Calculated properties

- Hf$_{2}$S [P$\bar{3}$m1]: LDA V/N 18.4 Å³/atom
- ordered Al$_{0.75}$Ga$_{0.25}$P$_{0.25}$As$_{0.25}$Sb$_{0.5}$ [Amm2]: r2SCAN-L V/N 25.2 Å³/atom
- ordered AlP$_{0.2}$As$_{0.2}$Sb$_{0.6}$ [Imm2], pressurized to 1 GPa: OFR2 V/N 25.5 Å³/atom
- ordered MnIn$_{0.5}$Ga$_{0.5}$ [P4/mmm]: MS2 V/N 14.6 Å³/atom
- ordered Cd$_{0.5}$Zn$_{0.5}$S$_{0.75}$Te$_{0.25}$ [P3m1]: MS0 V/N 24.7 Å³/atom
- LiCa$_{4}$B$_{3}$N$_{6}$ [Im$\bar{3}$m]: HSE06 V/N 12.8 Å³/atom [expt.: volume = 12.86 Å³/atom (diffraction)]
- Au$_{3}$TaSe$_{4}$ [P$\bar{4}$3m]: PET-MAD-S 1.6 (machine-learned potential) V/N 27.0 Å³/atom
- AlB$_{2}$P$_{2}$Sb [P3m1]: revTPSS V/N 16.8 Å³/atom
- Ba$_{2}$TaVN$_{6}$ [Amm2]: PET-OMat-S (machine-learned potential) V/N 17.1 Å³/atom
- CoAl$_{2}$ [Fm$\bar{3}$m]: HISS V/N 14.4 Å³/atom
- Mg$_{2}$Zn$_{3}$CdSe$_{4}$Te$_{2}$ [P1]: r²SCAN V/N 26.9 Å³/atom
- RaPbSO6 [P312]: PBEsol V/N 15.1 Å³/atom
- PtAlSn [F$\bar{4}$3m]: optPBE-vdW V/N 20.5 Å³/atom
- AlBNAs [R3m], biaxial ε$_{∥}$ = -3%, (11$\bar{2}$0) plane: PBEsol V/N 11.8 Å³/atom
- ScTaAl$_{4}$ [F$\bar{4}$3m]: SCAN V/N 16.5 Å³/atom
- RbAgSi2 [P4/mmm]: r2SCAN+D3(BJ) V/N 45.0 Å³/atom